Simulation summary

DFT (r2SCAN) predicts that the neutral V_Si defect (site 2 of 3) in open-framework Si (Si24) (60-atom simulation cell, with respect to the elemental phases) (remark: doubtful: it includes the strain energy of another functional's geometry) has a defect formation energy of 4.18 eV.

DFT (PBEsol) predicts that orthorhombic WP2 has a volume of 14.5 Å³/atom. Experimentally, it has a volume of 14.64 Å³/atom (diffraction).

PBEsol+D3 predicts that the (11-20) surface of MgZnSe2 (R3m) (6.1 Å film) has an ionization energy of 5.72 eV.

DFT (PBEsol) gives TiMo3CN3 (P3m1) a net moment of 0.07 μB/atom.

DFT (PBEsol) predicts that Hg2Zn8SeS5Te4 (R3m) (remark: doubtful: the cell and its end members may not have kept one structure) has an energy of mixing from HgZn4Se3Te2 and HgZn4S3Te2 in the R3m structure of 2.557 meV/atom.

DFT (PBEsol) gives the (001) surface of Co2Pd (Immm) (7.9 Å film) a surface energy of 2.78 J/m2.

DFT-LDA gives an isolated sheet of MoSeTe (P3m1) (layer count 1) (remark: doubtful: it includes the strain energy of another functional's geometry) an energy of formation of -0.43 eV/atom.

DFT (r2SCAN) predicts that W2MoSi6 (C222) (remark: doubtful: so small a gap may close between the k-points) has a calculated band gap of 0.03 eV.

DFT (PBE) gives In2GaAsSb2(100) surface (Imm2) (8.9 Å thick film) a surface energy of 0.35 J/m2.

PET-OMAD-S (machine-learned potential) predicts that ordered HgS0.5Se0.5 (P3m1) has a volume of 27.0 Å³/atom.

DFT (r2SCAN) gives LaPtIn (P-62m) a volume of 24.0 Å³/atom.

DFT (PBEsol) gives the Al_Si defect in ordered Si0.5Ge0.25Sn0.25 (P-4m2) (on 1 of 16 sublattice sites) (remark: doubtful: it includes the strain energy of another functional's geometry) a substitution energy of 0.18 eV.

DFT (PBE) gives the neutral In_Zn defect in defect chalcopyrite ZnIn2Se4 (35-atom simulation cell, with respect to the elemental phases) (remark: doubtful: it includes the strain energy of another functional's geometry) a defect formation energy of 1.36 eV.

DFT-LDA predicts that an isolated sheet of ScSbSeTe2 (Cm) (thickness of 2 layers) (remark: doubtful: the gap is so narrow that the bands may be crossed or inverted) has a calculated smallest direct gap of 0.079 eV.

HSE06@PBE predicts that a thin (11-20)-oriented layer of ordered Ba0.5Sr0.5O (parent-cubic {110} orientation, with a thickness of about 8 Å) has an electron affinity of 1.07 eV.

HSE06@PBE gives the neutral V_S defect (site 5 of 6) in WMo2S6 (Cm) (supercell size: 27 atoms) a calculated gap between filled and empty levels of 0.748 eV.

DFT (PBEsol) gives the (100) surface of WMoSi4 (C2/m) (3.9 Å film) a density of states within about 0.2 eV of the Fermi level of 1.176 states/eV per atom.

DFT (PBE) gives Te substituting for As in zinc-blende GaAs (F-43m) (1 in 16) a calculated widest gap near the Fermi level of 0.262 eV and a calculated gap between filled and empty levels of 0.000 eV. In experiments on undoped GaAs (F-43m), the band gap is 1.4 eV (300 K).

r2SCAN+D3(BJ) predicts that AlB3N2P2 (Cm) has a mean electron mass of 0.74 m_e.

DFT (r2SCAN) predicts that LaFeSi(100) surface (P4/nmm) (8.1 Å thick film) (remark: doubtful) has a calculated band gap of 0.00 eV.

HSE06@PBE predicts that the (100) surface of Ta2O5 (Cmmm) (9.7 Å film) has a calculated band gap of 4.11 eV. Measurements on bulk Ta2O5 (phase not stated) find a band gap of 3.85 eV (crystalline).

DFT (r2SCAN) gives the (010) surface of Hf3Zr2N5 (Immm) (9.0 Å film) a work function of 2.08 eV.

DFT (PBEsol) predicts that CoSnO3 (R-3) has a density of 6.691 g/cm³, a mean distance to the nearest neighbour of 2.040 Å, a lattice constant a of 5.252 Å, a lattice constant c of 14.06 Å and a mean distance from Sn to its 6 nearest neighbours of 2.092 Å.

PBE0@PBE predicts that an isolated sheet of ordered HfSe1.5S0.5 (Cm) (thickness of 2 layers) has an electron affinity of 4.46 eV.

HSE06@PBE gives Cd3SeTe2(010) surface (Imm2) (20.2 Å thick film) a calculated band gap of 1.53 eV.

rev-vdW-DF2 gives an isolated sheet of Pb3SO6 (P21/m) (thickness of 2 layers) a calculated smallest direct gap of 2.867 eV.

DFT (r2SCAN) predicts that a neutral C interstitial in rhombohedral Sb (R-3m) (32-atom cell) has a density of states within about 0.4 eV of the Fermi level of 0.266 states/eV per atom.

DFT (PBEsol) gives columbite-type SnO2(001) surface (7.9 Å thick film) a surface energy of 1.56 J/m2.

DFT (PBEsol) gives the (110) surface of Heusler Co2MnGa (Fm-3m) (4.0 Å film) (remark: doubtful) a spin polarisation near the Fermi level of -44.56 %.

DFT (PBE) predicts that the Ga_Al defect (next to 9 Al and 5 Ru) in Ru2Al3 (I4/mmm) (doped with 6.67% gallium) has a lattice constant a of 3.102 Å, a lattice constant c of 14.35 Å, a mean distance from the doped site to its 14 nearest neighbours of 2.794 Å and a change in volume per atom of 0.131 %.

DFT (PBE) gives GeSi4C(11-20) surface (P3m1) (5.4 Å thick film) a density of states within about 0.2 eV of the Fermi level of 0.217 states/eV per atom.

DFT (PBEsol) predicts that HgP4(010) surface (P21/c) (15.6 Å thick film) has a surface energy of 0.65 J/m2.